Simulation summary

Ni2B (dinickel boride) (I4/mcm, tetragonal) by HSE06 -> D(E) averaged from about 0.4 eV below to about 0.4 eV above EF 0.376 states/eV per atom
HfSnPt2Se8 (P-1, triclinic), Ta-on-Sn substitution, on 1 of 4 sublattice sites by rev-vdW-DF2 -> D(E) averaged from about 0.4 eV below to about 0.4 eV above EF 0.209 states/eV per atom
Sc5TiRu6 (Cmmm, orthorhombic), neutral Ru vacancy (next to 6 Ru, 7 Sc and 1 Ti), 36-atom supercell by HISS -> D(E) averaged from about 0.4 eV below to about 0.4 eV above EF 0.444 states/eV per atom
YScSb (P4/nmm, tetragonal) by LDA (remark: doubtful: it includes the strain energy of another functional's geometry) -> ΔEf -0.94 eV per atom
CsTiO6I (P312, trigonal) by HSEsol -> computed maximum gap around the Fermi energy 3.668 eV, computed energy separation between the highest filled and lowest empty states 3.668 eV
TbNiAl2 (Cmcm) by PBEsol -> D(E) averaged from about 0.2 eV below to about 0.2 eV above EF 2.341 states/eV per atom, DOS spin polarization near EF -82.57 %, maximum spin magnetic moment on a single atom 5.940 Bohr magnetons
CdZn4Te5 (I-4), (100) surface, 4.9 Å film by HSE06 -> EA 3.14 eV
MnAu4Ag (P4/mmm, tetragonal), (101) face, 6.3 Å thick by r²SCAN (remark: not the ground state) -> work function Φ 4.79 eV
ordered Zr2.5Ti1.5PdAu (Imm2, orthorhombic) by PBEsol -> D(E) averaged from about 0.4 eV below to about 0.4 eV above EF 0.757 states/eV per atom, Hill-averaged shear modulus GH 40.26 GPa, Young's modulus (Voigt–Reuss–Hill average) 110.0 GPa, largest normal-mode wavenumber at the simulation cell's Brillouin-zone center 254.7 cm⁻¹, E_mix (ref. Zr4PdAu and Ti4PdAu, both P4/mmm) 34.82 meV/atom, Poisson's ratio (Voigt–Reuss–Hill average) 0.366
Rb2CoI4 (P21/m), neutral I vacancy (site 1 of 3), 28-atom cell by r²SCAN -> average outward displacement of the defect's nearest neighbors 0.492 Å, maximum atomic displacement in the host lattice 0.569 Å
orpiment (arsenic trisulfide), Te-on-S substitution (site 1 of 3), on 1 of 24 sublattice sites by MS1 -> computed maximum gap around the Fermi energy 2.149 eV, computed energy separation between the highest filled and lowest empty states 2.149 eV; vs experiment: undoped As2S3 (monoclinic alpha (orpiment), P21/c): band gap = 2.7 eV (optical absorption)
CdVO3 (P-1, triclinic) by rev-vdW-DF2 -> Hill-averaged shear modulus GH 15.93 GPa, Young's modulus (Voigt–Reuss–Hill average) 41.47 GPa, largest normal-mode wavenumber at the simulation cell's Brillouin-zone center 939.1 cm⁻¹, Poisson's ratio (Voigt–Reuss–Hill average) 0.301, isotropic aggregate VP 3.381 km s⁻¹, polycrystalline shear wave velocity 1.802 km s⁻¹
Pd3Ni, (0001)-oriented film, around 9 angstroms thick, outermost palladium swapped out for cobalt by r²SCAN -> D(E) averaged from about 0.2 eV below to about 0.2 eV above EF 1.019 states/eV per atom, DOS spin polarization near EF -68.14 %, maximum spin magnetic moment on a single atom 2.143 Bohr magnetons
ordered Sn0.25Ge0.5Si0.25O2 (Cmmm, orthorhombic), neutral O vacancy (next to 2 Ge and 1 Sn), 24-atom supercell, referenced to the pure elements by BLYP+D3 (remark: doubtful: it includes the strain energy of another functional's geometry) -> formation energy 3.48 eV
TaSi2C3 (Cmc21) by PBEsol -> ΔEf 0.01 eV per atom
Fe3Al2 (Fdd2, orthorhombic), (100) face, 8.6 Å thick by HSE06 (remark: doubtful: it includes the strain energy of another functional's geometry) -> γ_surf 1.64 J/m^2